crystal, symmetry, system, method, result, measured
YInSe2Br2, Pmm2, -, r2SCAN, electronic permittivity by r2SCAN 5.62, -
MnTe2Zn, "P-4m2, No. 115", -, r2SCAN, formation energy -0.6 eV/atom, -
As2PtSi2, "Cc, No. 9", -, r2SCAN+rVV10, shear modulus 78 GPa; Young's modulus 194 GPa, -
Co2H6LiTa, "Fm-3m, No. 225", -, r2SCAN, formation energy 0.0 eV/atom, -
B6LaRu2, "Immm, No. 71", -, PBE, magnetic moment 0.0 μB/atom, -
CdCsSb, "P-6m2, No. 187", -, HSE06 with spin-orbit coupling, excess of the least direct gap over the band gap by HSE06 with spin-orbit coupling 0.12 eV; narrowing of HSE06's band gap by spin-orbit coupling 0.22 eV, -
AsGeH3O6, "P1, No. 1", -, r2SCAN+rVV10, formation energy -1.3 eV/atom, -
AlGeO4Tl, "P31c, No. 159", -, HSE06, magnetic moment 0.0 μB/atom, -
AgP2Sb, "I-42d, No. 122", -, r2SCAN+rVV10, magnetic moment 0.0 μB/atom, -
Au4In4K, "I4/m, No. 87", -, r2SCAN, volume 26 Å³/atom, -
EuAg2Si2, I4/mmm, -, r2SCAN, formation energy -0.4 eV/atom, -
Y2MnCo3, Pmna, -, r2SCAN, largest atomic moment 3.34 μB; magnetisation 0.75 T; size of the spin polarisation at Fermi level 41 %; lead of parallel spins over the best other order 75 meV per magnetic atom, -
CrGe2O6, "Pmn2_1, No. 31", -, r2SCAN+U, volume 9 Å³/atom, -
Cs3F13Hg4, "I4/mmm, No. 139", -, r2SCAN, volume 18 Å³/atom, -
B3Mo, "P-6m2, No. 187", -, PBEsol, formation energy -0.3 eV/atom, -
CrF2O2, "Fmm2, No. 42", -, r2SCAN+rVV10, volume 14 Å³/atom, "CrF2O2 (P21/c): volume = 12.49 Å³/atom (153 K, diffraction)"
MgCoGe, P4/nmm, -, r2SCAN, shear modulus 57.1 GPa; Young's modulus 145 GPa, -
Fe3K2O6Tl, "C2/m, No. 12", -, HSE06, calculated least direct gap 2.62 eV, -
Ca3MnSnTe2, "P4/nmm, No. 129", -, r2SCAN, largest atomic moment 4.14 μB; magnetisation 0.00 T; lead of parallel spins over the best other order -233 meV per magnetic atom, -
MnGa3, Pm-3m, -, r2SCAN, magnetic moment 0.9 μB/atom, -
Cd2O8Pt3, "C2/m, No. 12", -, r2SCAN, bulk modulus 140 GPa, -
Ac3Au3As4, I-43d, -, HSE06, calculated least direct gap 0.65 eV, -
alpha-LiMgN, "F-43m, No. 216", ISPIN = 1, r2SCAN, shear modulus 92 GPa; Young's modulus 214 GPa, -
Al2B2BaO7, "R32, No. 155", -, r2SCAN, magnetic moment 0.0 μB/atom, -